Simulation summary

Within DFT (LDA), fluorite-type NiSi$_2$ (uniaxial [001] strain of -2.4%) is found to have a density of states within about 0.2 eV of the Fermi energy of 0.290 states/eV per atom, a mean Fermi speed of 6.637 10⁵ m/s, an E$_{strain}$ of 1.689 meV per atom and a uniaxial normal stress (compression negative) of -2.014 GPa.
W$_2$Mo$_2$S$_7$Se in Cm (uniaxial [001] strain of +1%) was studied in PBE+D3(BJ), where its calculated energy band gap equals 0.8 eV.
Cd$_2$SnZnO$_4$ in Pmm2 (uniaxial [001] strain of -0.5%) was studied in HSE06@PBE, where its calculated min. direct gap equals 2.376 eV.
Within DFT-PBE, CuSiP$_2$ in I$\bar{4}$2d (+2.4% biaxial strain in (001), no Poisson relaxation) is found to have a density of states within about 0.2 eV of the Fermi energy of 0.587 states/eV per atom and an average in-plane stress (tensile positive) of 4.240 GPa.
La4AgCoO8 in Cmmm was studied in DFT-r2SCAN, where its net magnetic moment μ equals 0.0 μB/atom.
SiO$_2$ in I4/mmm (pressure: 6 GPa) was studied in DFT-r2SCAN, where its calculated min. direct gap equals 6.051 eV. In experiments on SiO2 (P42/mnm) at ambient pressure, the optical gap is 8.75 eV (single crystal, 290 K, optical absorption threshold).
Within DFT-PBEsol, Gd$_2$Au$_2$GaAs in P$\bar{6}$m2 is found to have a volume per atom of 21 Å^3/atom.
Within SevenNet-0 (machine-learned potential), Au$_3$Ag$_2$ in P$\bar{3}$m1 is found to have a polycrystalline shear modulus in the Voigt-Reuss-Hill approximation of 10.03 GPa, a Hill Young's modulus E$_H$ of 29.06 GPa, a second-order elastic constant C$_{11}$ of 117.6 GPa, a second-order elastic constant C$_{12}$ of 98.08 GPa, a second-order elastic constant C$_{13}$ of 64.89 GPa and a second-order elastic constant C$_{33}$ of 159.1 GPa.